Calculated properties

CsK2AsO4 (I-42m) by WC → computed band gap 3.57 eV
trigonal AlGaN₂ (P3m1), ε_[11-20] = -1.2%, uniaxial by vdW-DF2 → computed band gap 2.53 eV
rhombohedral La₂GeI₂ (R-3m), at 2 GPa by rev-vdW-DF2 → a-axis length 4.381 Å, cell length c 31.36 Å, mass density 5.776 g/cm³, mean nearest-neighbour distance 3.122 Å, shortest I nearest-neighbour distance 3.253 Å, maximum distance from I to its first-shell neighbors 3.253 Å; vs observed: La2GeI2 (R-3m) at ambient pressure: a = 4.465, c = 32.591 Å (diffraction)
Mg2Au2Ga (Fdd2) by BEEF-vdW → mean atomic volume 19.4 Å³/atom
monoclinic Cu₄Al₂InBS₈ (C2), biaxially strained by +0.5% in the (001) plane by TM → computed band gap 1.46 eV
Ni2In (P-3m1) by LDA → DOS within ~0.2 eV of EF 0.674 states/eV per atom
AlInPSb (Pm) by r²SCAN → electron effective mass 0.15 m₀
tetragonal K₃NiO₂ (P4₂/mnm), biaxially strained by -3% in the (110) plane, cell otherwise fixed by r²SCAN → spin polarization near EF -100 %, maximum atom-resolved spin moment 0.787 μ_B
orthorhombic Mn₂IrO₄ (Imma), Imma-ordered, unlike-pair fraction 62% by HSE06 (remark: not the ground state) → computed band gap 0.00 eV
α-quartz germanium(IV) oxide, ε_[0001] = -1%, uniaxial by AM05 → electron effective mass 0.43 m₀
monoclinic Ta₂Pd₄Ag₃ (C2/m) by LDA (remark: doubtful: it includes the strain energy of another functional's geometry) → ΔHf -0.19 eV atom⁻¹
hexagonal WV₃C₂N₂ (P-6m2) by HSE06 → maximum atom-resolved spin moment 1.328 μ_B
monoclinic C₄H₁₀F₄GeS₂ (P2₁/c), at 4.5 GPa by rVV10 → mean atomic volume 8.7 Å³/atom; vs observed: C4H10F4GeS2 (P21/c) at ambient pressure: volume = 10.28 Å³/atom (120 K, diffraction)
Mo2IrO6 (P-3m1), at 5 GPa by OFR2 (remark: not the ground state) → DOS within ~0.2 eV of EF 0.230 states/eV per atom, spin polarization near EF -31.35 %, maximum atom-resolved spin moment 1.708 μ_B
orthorhombic PbZn₃S₂Se₂ (Cmm2) by PBEsol+D3(BJ) (remark: doubtful: it relaxed to a cell whose proportions differ from the given one's by over 8%) → hole effective mass (harmonic mean over directions) 0.729 m₀, polycrystalline shear modulus in the Voigt-Reuss-Hill approximation 17.04 GPa, Hill-averaged Young's modulus 46.40 GPa, Poisson's ratio from the Hill-averaged bulk and shear moduli 0.362, speed of sound (longitudinal, polycrystalline) 3.660 km/s
trigonal GaAlPSb (P3m1), [0001]–[11-20] shear strain: +2.25% by PET-MAD-S 1.6 (machine-learned potential) → E_strain 1.039 meV per atom, shear stress τ 0.630 GPa
tetragonal Sc₂FeGaC (P4/mmm) by r²SCAN → DOS within ~0.2 eV of EF 0.590 states/eV per atom
trigonal WMoSeTe₃ (P3m1) by HSE12s → computed band gap 0.58 eV
BaFeNiP2O8 (R3) by GGA-PBEsol → ΔHf -2.13 eV atom⁻¹
V4CdO10 (C2/m) by PBE+U → ΔHf -2.23 eV atom⁻¹
monoclinic Sc₂PdSi₂ (C2/m) by r²SCAN → a-axis length 10.09 Å, unit cell dimension b 4.064 Å, cell length c 9.540 Å, mass density 4.855 g/cm³, mean nearest-neighbour distance 2.555 Å, conventional unit cell angle β 118.0 °
MgCd2SnO4 (Imm2), at 15 GPa by vdW-DF-cx → computed band gap 0.00 eV
orthorhombic Rh₃NiAl₆ (Amm2), at 8 GPa by GGA-PBEsol → DOS within ~0.2 eV of EF 0.431 states/eV per atom
orthorhombic C₃H₂₀N₄O₁₀ (Fmm2), at 2 GPa by r2SCAN+D3(BJ) → a-axis length 6.676 Å, unit cell dimension b 15.58 Å, cell length c 10.45 Å, mass density 1.664 g/cm³, mean nearest-neighbour distance 1.090 Å, shortest O nearest-neighbour distance 0.976 Å; vs observed: C3H20N4O10 (Fmm2): a = 7.192, b = 15.891, c = 10.491 Å (diffraction, on the paper's own axes)